DFT results

trigonal lithium vanadium disulfide (LiVS2) (P31m, #157) by HSE06 hybrid DFT -> calculated E_g 1.07 eV
β-molybdenum monoboride (Cmcm, #63), spin-orbit: if heavy by linear response in r²SCAN -> λ_ep (r2SCAN, with any SOC correction) 0.58
Ca2FeOsO6 (Pca21) by r²SCAN+U with independent particles and r²SCAN+U's gap, at long wavelengths -> Δn(ω→0) in the IPA 0.167, n(0) (IPA) 2.64
orthorhombic CdGeTe2 (Pnma, #62) by r²SCAN+rVV10 -> average volume per atom 31.6 Å3/atom
rhombohedral Li3Y2Zr5N9 (R3m, #160) by DFT (PBEsol) -> net magnetization 0.00 μB per atom
Pb2InPaS6 (P21/c) by DFT (PBEsol) -> average volume per atom 24.1 Å3/atom
TaNbSiTe4 (P21/c) by r²SCAN+rVV10 -> average volume per atom 25.8 Å3/atom
cubic Cs4SnTe4 (P-43n, #218) by r²SCAN+rVV10 -> net magnetization 0.00 μB per atom
orthorhombic Mg2ZnO3 (Immm, #71), temperature: 300, grain: 20, mass of: Zn, mass: 24.3 by Boltzmann equation in r²SCAN, with Zn's mass set to 24.3 -> direction-averaged κ_L (20 nm grains, 300 K, r²SCAN phonon BTE, one element's mass changed) 11.25 W m⁻¹ K⁻¹
orthorhombic NiGeO3 (Pbca, #61) by r²SCAN+U -> average volume per atom 11.1 Å3/atom
rhombohedral GaAlO3 (R-3, #148) by HSE06 hybrid DFT -> calculated minimum direct band gap 6.22 eV, bandgap calculated with spin–orbit coupling (SOC) 6.08 eV, theoretical density 5.32 g/cm3, formation energy ΔE_cp relative to the most competing phases 19 meV/atom [measured: GaAlO3 (alloy, R-3c): band gap 6.45 eV (film, XPS energy-loss onset)]
triclinic Fe3WO6 (P1, #1) by r²SCAN+U (remark: the magnetic order is undecided) -> net magnetization 0.40 μB per atom